First-principles data

Q: What does MACE-MPA-0 (machine-learned potential) give for Pd3PtO2Cl4 in C2/m, No. 12?
A: The cell volume per atom is 22.1 Å³ per atom.

Q: What does rVV10 give for a sheet of Hf3Ta2S2Se8 in Cm (1 layer)?
A: The E_f is -1.01 eV/atom.

Task: estimate the r²SCAN+rVV10 result for a (001)-oriented WCr surface in Imma, No. 74 (8.5 Å slab).
Answer: WF 4.95 eV

Q: What does HSE06+D3(BJ) give for a sheet of HfSTe in Pm (2 layers) (remark: doubtful: the smearing may have much effect on the result)?
A: The theoretical Eg is 0.00 eV.

Q: What does DFT-LDA give for a (100)-oriented WCoNi2 surface in I4/mmm, No. 139 (7.0 Å slab)?
A: The electronic density of states near the Fermi level (within about 0.2 eV) is 1.154 states/eV per atom.

Task: estimate the HSE result for a neutral vacancy on the nickel sublattice (V_Ni) in Zr4NiCu in I422, No. 97 (pure-element reservoirs, 24-atom supercell) (remark: doubtful: it includes the strain energy of another functional's geometry).
Answer: defect formation enthalpy ΔHf 1.77 eV

Q: What does DFT-LDA give for substitutional iridium on the platinum site (Ir_Pt) in Ca2RhPt3 in R-3m, No. 166 (on 1 of 12 sublattice sites) (remark: doubtful: it includes the strain energy of another functional's geometry)?
A: The energy of substitution is 0.74 eV.

Task: estimate the DD-RSH-CAM result for Te substituting for At in CaHOAt in C2/m (1 in 8).
Answer: theoretical largest energy gap near the Fermi level 3.232 eV and theoretical HOMO-LUMO gap 0.000 eV

Task: estimate the GGA-PBEsol result for a neutral vacancy on the platinum sublattice (V_Pt) (site 3 of 4) in MoPt9Cu2 in P4/mmm, No. 123 (pure-element reservoirs, 48-atom supercell).
Answer: defect formation enthalpy ΔHf 1.71 eV

Q: What does r²SCAN give for a (100)-oriented Cu2GeS3 surface in Imm2, No. 44 (3.7 Å slab)?
A: The theoretical min. direct gap is 1.057 eV.
In experiments on bulk Cu2GeS3 (Cc), the band gap is 1.59 eV (exciton photoluminescence).

Task: estimate the HSE result for K2Sn4Se5S3 in P1, No. 1.
Answer: crystallographic density Dx 3.792 g/cc, nearest-neighbor distance averaged over all atoms 2.575 Å, lattice parameter a 6.550 Å, b-axis lattice constant 7.439 Å, cell length c 9.965 Å and mean nearest-neighbor distance dNN(Se) 2.522 Å

Q: What does HLE17 give for the (11-20) surface of BeZnTe2 in P3m1 (4.1 Å film)?
A: The theoretical min. direct gap is 3.627 eV.

Task: estimate the HSE03 result for BaSrTe2 in R-3m, No. 166.
Answer: theoretical Eg 2.17 eV

Q: What does r²SCAN give for CuHg2AlSe4 in Pmn2_1, No. 31 (remark: doubtful: the gap is so narrow that the bands may be inverted)?
A: The directional harmonic mean hole mass ⟨1/mh*⟩⁻¹ is 0.123 m₀.

Q: What does PET-OMat-S (machine-learned potential) give for VNi2Zn in P4/mmm?
A: The C44 is 107.8 GPa, the ν_VRH is 0.305, the polycrystalline longitudinal elastic wave velocity vl is 5.762 km/s, the polycrystalline transverse sound velocity is 3.054 km/s and the elastic Debye temperature θD is 444.3 K.

Q: What does HSE give for the (100) surface of CsKPdH4 in I-4m2 (12.1 Å film)?
A: The valence band maximum below the vacuum level is 5.20 eV.

Q: What does MS-PBEl give for a (110)-oriented ZrRhCuIn surface in F-43m, No. 216 (11.3 Å slab)?
A: The WF is 3.92 eV.

Task: estimate the HSE result for Rb4KF5 in Immm, No. 71.
Answer: lattice parameter a 3.973 Å, b-axis lattice constant 5.636 Å and cell length c 19.91 Å

Q: What does GGA-PBEsol give for Li2TeF6 in P-31m, No. 162?
A: The directional harmonic mean hole mass ⟨1/mh*⟩⁻¹ is 1.418 m₀, the Voigt–Reuss–Hill shear modulus is 31.18 GPa, the VRH-averaged elastic modulus E is 78.78 GPa, the C11 is 88.37 GPa and the C12 is 30.41 GPa.

Task: estimate the HSEsol result for Zn2SnGeAs4 in I-4.
Answer: directional harmonic mean hole mass ⟨1/mh*⟩⁻¹ 0.118 m₀ and alloy formation enthalpy from the I-42d parent compounds ZnSnAs2 and ZnGeAs2 5.547 meV per atom

Task: estimate the MACE-MPA-0 (machine-learned potential) result for Mn2Pt6Ni in Fmmm (remark: not the ground state).
Answer: E_f -0.29 eV/atom

Q: What does HSE give for neutral strontium on the zinc site (Sr_Zn) (4-fold site) in Sr2Zn3Ga4Ge in P-4m2, No. 115 (pure-element reservoirs, 30-atom supercell) (remark: doubtful: it includes the strain energy of another functional's geometry)?
A: The defect formation enthalpy ΔHf is 1.37 eV.

Task: estimate the GGA-PBEsol result for a (10-10) film of MgSc2SnO6 (about 9 Å thick (on the ordered crystal's own axes), with Ga for the outermost Sc).
Answer: nearest-neighbor distance averaged over all atoms 1.991 Å, out-of-plane distance between the outermost atoms 7.401 Å and minimum distance d_min from a substitution site to any atom in the rest of the slab 1.782 Å

Q: What does r²SCAN give for a (010) thin film of BeHg4Te5 (~9 Å thick, indexed on the ordered crystal's axes, outermost Te replaced by S)?
A: The electron affinity χ is 4.72 eV.

Q: What does GGA-PBEsol give for the (010) surface of Tl2ZrSe3 in P21/m (8.0 Å film)?
A: The surface energy σ is 0.34 J m-2.

Task: estimate the HSE result for substitutional nitrogen on the carbon site (N_C) (next to 3 Nb and 3 V) in TaNb4VC3 in P3m1, No. 156 (on 1 of 12 sublattice sites).
Answer: energy of substitution -1.08 eV

Q: What does HSE give for a (010)-oriented Ta3Mo2Rh surface in Cmmm, No. 65 (13.4 Å slab) (remark: doubtful: it includes the strain energy of another functional's geometry)?
A: The surface energy σ is 3.59 J m-2.

Q: What does r²SCAN+D3(BJ)+SOC give for a neutral Sn vacancy (next to 4 Au and 2 Cu) in Au2Cu3InSn6 in Cm (36-atom cell, from the pure elements) (remark: doubtful: it includes the strain energy of another functional's geometry)?
A: The defect formation enthalpy ΔHf is 1.17 eV.

Task: estimate the HSEsol result for the (010) surface of TiV6Mo5 in Cmmm (6.5 Å film) (remark: doubtful: it includes the strain energy of another functional's geometry).
Answer: surface energy σ 3.25 J m-2

Q: What does HSE give for a (110) thin film of MgMnRhPt (about 9 Å thick, with cadmium in place of the outermost magnesium)?
A: The WF is 4.40 eV.

Task: estimate the GGA-PBEsol result for a (10-10)-oriented Nb4W3Mo2 surface in P-3m1, No. 164 (3.9 Å slab).
Answer: electronic density of states near the Fermi level (within about 0.2 eV) 1.085 states/eV per atom

Q: What does HSE give for the (0001) surface of Sc3Rh2 in P-3m1 (11.0 Å film) (remark: doubtful)?
A: The electronic density of states near the Fermi level (within about 0.2 eV) is 0.642 states/eV per atom.